Calculated properties

L12 Fe₃Ge | r²SCAN | total magnetic moment per atom 1.9 μB/atom; vs lab value: net moment 1.65 μB/atom (by magnetisation measurements)
Ta₃Ga (Pm3̄n) | r²SCAN | mean atomic volume 17 Å3/atom
La₂PdCu (Fm3̄m) | GGA-PBEsol | min. optical phonon freq. at Γ (imag. as negative) 49.73 cm-1
CaZnAsI (R-3m) | PBEsol+D3(BJ) | min. optical phonon freq. at Γ (imag. as negative) 32.41 cm-1
Sr₂Cu₂MgO₂Se₂ (I4/mmm) | MACE-MPA-0 (machine-learned potential) (remark: without LO-TO splitting) | highest optical phonon frequency at Γ 549 cm-1
CaPtPb2O6 (Cmmm), +4.5% uniaxial strain along [100] | DFT-LDA | ΔE vs. the undeformed cell 13.80 meV per atom | stress along the uniaxial loading direction (positive for tension) 7.075 GPa
Mg₂AuGaSe₄ (I4̄2m), P = 6 GPa | GGA-PBEsol | min. optical phonon freq. at Γ (imag. as negative) -32.96 cm-1
Cu₂HgSnSeTe₃ (Cm) | SG4 | E_form -0.1 eV atom⁻¹
KRb₂VO₄ (I4̄2m), P = 2.5 GPa | r²SCAN | length of lattice vector a 6.738 Å | lattice parameter c 6.762 Å | D_calc 3.515 g/cm^3 | avg. NN distance r_NN 2.085 Å | average Rb-site bond length (4 nearest neighbors) 2.671 Å
CsRbMg₂As₂ (P4mm) | vdW-DF3-opt1 | computed bandgap 1.1 eV
LaRhP (I41md), -2.4% uniaxial strain along [110] | HISS+SOC | mean atomic volume 20 Å3/atom
SrMn2Bi2 (P-3m1), on the lattice of CaMn2Bi2 | r²SCAN | near-Fermi-level density of states (DOS, window half-width ≈ 0.2 eV) 0.306 states/eV per atom | spin polarization near E_F -63.39 % | largest local spin magnetic moment μ_spin 4.593 Bohr magnetons